Simulation summary

formula, space group, case, measured, theory, remark, result
Tl2KRbCl4, "P2/m, #10", "neutral K-on-Rb antisite, 32-atom supercell", -, DD-PBE0, -, theoretical largest gap near E_F 5.927 eV; theoretical gap between the highest occupied and lowest unoccupied levels 5.927 eV
rhombohedral lithium metaniobate, "R3c, #161", "In on the Li site, 1 in every 8 substituted", undoped LiNbO3 (R3c): band gap 4.0 eV (approximate value), HSE06, "doubtful: the moment doesn't fit the electron count, so bands are partly filled on this k-mesh", theoretical largest gap near E_F 4.289 eV; theoretical gap between the highest occupied and lowest unoccupied levels 0.000 eV; net spin magnetic moment per cell 0.750 Bohr magnetons; largest local spin magnetic moment μ_spin 0.191 Bohr magnetons
15R-zinc monosulfide, -, -, ZnS (β (cubic)): band gap 3.6 eV (direct), HSE06, -, theoretical largest gap near E_F 3.439 eV; theoretical gap between the highest occupied and lowest unoccupied levels 3.439 eV
MoWS2Se2, "Pmn2_1, #31", "vanadium on the W site, 1 in every 4 substituted", "MoWS2Se2 (alloy, P63/mmc): optical gap 1.74 eV (nanostructure, UV-Vis absorbance)", optB88-vdW, -, theoretical largest gap near E_F 0.573 eV; theoretical gap between the highest occupied and lowest unoccupied levels 0.000 eV
stannite Cu2ZnGeS4, I-42m, "Ca substituting for Cu, 1 in 10", "undoped Cu2ZnGeS4 (stannite, I-42m): band gap 2.25 eV (300 K, direct)", LDA, -, theoretical largest gap near E_F 0.215 eV; theoretical gap between the highest occupied and lowest unoccupied levels 0.000 eV
dialuminium titanium pentaoxide, "Cmc2_1, #36", "Zn on the Al site (site 1 of 2), 1 in every 12 substituted", -, PBE0, -, theoretical largest gap near E_F 3.628 eV; theoretical gap between the highest occupied and lowest unoccupied levels 1.826 eV; net spin magnetic moment per cell 1 Bohr magnetons; largest local spin magnetic moment μ_spin 0.279 Bohr magnetons
SrCaCu2F8, I-4, -, -, DD-r2SCANH, doubtful, theoretical largest gap near E_F 9.060 eV
orthorhombic copper metagermanate, -, "Bi on the Ge site, doped with 12.5% bismuth", "undoped CuGeO3 (Pmma): optical gap 3.5 eV (roughly, at an unstated temperature, from the absorption edge)", r2SCAN+D3(BJ), not the ground state, theoretical largest gap near E_F 0.395 eV; theoretical gap between the highest occupied and lowest unoccupied levels 0.120 eV
GeBi2Te4, "R-3m, #166", "Lu on the Bi site, 1 in every 8 substituted", undoped GeBi2Te4 (R-3m): band gap 0.18 eV, CAM-B3LYP, doubtful: the result may have an error that comes from the set-up or the analysis, theoretical largest gap near E_F 3.124 eV; theoretical gap between the highest occupied and lowest unoccupied levels 3.124 eV
Sn2Ba3O7, "Cmmm, #65", "S on the O site (site 4 of 4), 1 in every 14 substituted", -, r2SCAN+D3(BJ), -, theoretical largest gap near E_F 2.016 eV; theoretical gap between the highest occupied and lowest unoccupied levels 2.016 eV
GaInCd3O6, "R3m, #160", "N on the O site (site 5 of 6), doped with 4.17% nitrogen", -, r2SCAN, -, theoretical largest gap near E_F 0.335 eV; theoretical gap between the highest occupied and lowest unoccupied levels 0.335 eV
Cd8Se5Te3, "P3m1, #156", -, -, DD-r2SCANH, -, theoretical largest gap near E_F 1.280 eV; theoretical gap between the highest occupied and lowest unoccupied levels 1.280 eV
NiBa3N2O, "P4/mmm, #123", "P on the O site, 1 in every 4 substituted", -, r2SCAN, -, theoretical largest gap near E_F 0.390 eV; theoretical gap between the highest occupied and lowest unoccupied levels 0.000 eV
GaTlF6, "R-3, #148", "Si on the Ga site, 1 in every 4 substituted", -, HSE06, doubtful, theoretical largest gap near E_F 4.405 eV; net spin magnetic moment per cell 0.000 Bohr magnetons; largest local spin magnetic moment μ_spin 0.000 Bohr magnetons
Na2CrO4, I-42m, "neutral Cr vacancy, 28-atom cell", -, r2SCAN, -, theoretical largest gap near E_F 2.571 eV; theoretical gap between the highest occupied and lowest unoccupied levels 2.571 eV
SnGe2Si5, I-42m, "Sb substituting for Si (next to 4 Si), 1 in 25", -, PBEsol, -, theoretical largest gap near E_F 0.419 eV; theoretical gap between the highest occupied and lowest unoccupied levels 0.000 eV
Ti2HfGeO8, "Pm, #6", -, -, GW (G0W0@r2SCAN), -, theoretical largest gap near E_F 5.247 eV; theoretical gap between the highest occupied and lowest unoccupied levels 5.247 eV
WMo3Se4Te4, Pmm2, -, -, HSE06, -, theoretical largest gap near E_F 1.215 eV; theoretical gap between the highest occupied and lowest unoccupied levels 1.215 eV
zinc blende magnesium telluride, -, "Sn on the Mg site, 1 in every 27 substituted", undoped MgTe (F-43m): band gap 3.6 eV, DD-r2SCANH, -, theoretical largest gap near E_F 2.554 eV; theoretical gap between the highest occupied and lowest unoccupied levels 2.554 eV
Zn4CdO5, "I-4, #82", "N on the O site (next to 1 Cd and 3 Zn), 1 in every 15 substituted", -, HSE06, -, theoretical largest gap near E_F 1.529 eV; theoretical gap between the highest occupied and lowest unoccupied levels 1.529 eV; net spin magnetic moment per cell 1 Bohr magnetons; largest local spin magnetic moment μ_spin 0.615 Bohr magnetons
Zn3MgO4, "Pmc2_1, #26", -, "Mg0.25Zn0.75O (alloy, wurtzite, P63mc): band gap 3.8 eV (film, 300 K, optical absorption)", HSE06, -, theoretical largest gap near E_F 3.020 eV; theoretical gap between the highest occupied and lowest unoccupied levels 3.020 eV
Bi4Se3O4, "Amm2, #38", "Sn on the Bi site (site 1 of 3), doped with 8.33% tin", -, HSE06, -, theoretical largest gap near E_F 1.167 eV; theoretical gap between the highest occupied and lowest unoccupied levels 0.000 eV
Zn4HgS4Se, "Cm, #8", "neutral S vacancy (site 2 of 4), 30-atom supercell", -, HSE03, -, theoretical largest gap near E_F 1.611 eV; theoretical gap between the highest occupied and lowest unoccupied levels 1.611 eV
AlWO4, "C2/m, #12", "In on the Al site, 1 in every 8 substituted", -, HSE06, "doubtful: the cells may differ in a second way, such as a distortion that only some of them made, so their differences needn't come from the stated change", theoretical largest gap near E_F 2.224 eV; theoretical gap between the highest occupied and lowest unoccupied levels 2.224 eV
Mn2CaNAs, "Cmcm, #63", -, -, HSE06, -, theoretical largest gap near E_F 1.466 eV; theoretical gap between the highest occupied and lowest unoccupied levels 1.466 eV; largest local spin magnetic moment μ_spin 3.613 Bohr magnetons
geikielite (MgTiO3), R-3, "Pb substituting for Mg, 1 in 8", undoped MgTiO3 (R-3): band gap 3.7 eV (298 K), r2SCAN, -, theoretical largest gap near E_F 2.416 eV; theoretical gap between the highest occupied and lowest unoccupied levels 2.416 eV
hexagonal Gd2O3, P-3m1, "Sr substituting for Gd, 1 in 12", undoped Gd2O3 (Ia-3): band gap 5.5 eV, B1WC, -, theoretical largest gap near E_F 4.688 eV; net spin magnetic moment per cell 76 Bohr magnetons; largest local spin magnetic moment μ_spin 6.829 Bohr magnetons
tetradymite-type Sb2SeTe2, -, "Al on the Sb site, doped with 25% aluminum", "undoped Sb2SeTe2 (R-3m): band gap 0.34 eV (296 K, optical transmission)", HSE06, -, theoretical largest gap near E_F 0.803 eV; theoretical gap between the highest occupied and lowest unoccupied levels 0.803 eV
PbCdSTe, Pmm2, "neutral Cd vacancy, 32-atom cell", -, HISS+SOC, doubtful: a reported test of magnetic order or of stability may not show what is said of it, theoretical largest gap near E_F 0.956 eV; theoretical gap between the highest occupied and lowest unoccupied levels 0.956 eV
V2CaO5, "P2_1/m, #11", "H on the O site (next to 3 V), 1 in every 20 substituted", -, DSH, -, theoretical largest gap near E_F 2.023 eV; theoretical gap between the highest occupied and lowest unoccupied levels 1.596 eV; net spin magnetic moment per cell 1 Bohr magnetons; largest local spin magnetic moment μ_spin 1.172 Bohr magnetons
Sr2BaS3, "Immm, #71", "Cl on the S site (site 1 of 2), 1 in every 15 substituted", -, HSE06, -, theoretical largest gap near E_F 3.295 eV; theoretical gap between the highest occupied and lowest unoccupied levels 0.000 eV
wurtzite boron monophosphide, "P6_3mc, #186", "neutral B vacancy, 36-atom supercell", undoped BP (F-43m): band gap 2.0 eV (300 K), HSE06, -, theoretical largest gap near E_F 0.841 eV; theoretical gap between the highest occupied and lowest unoccupied levels 0.000 eV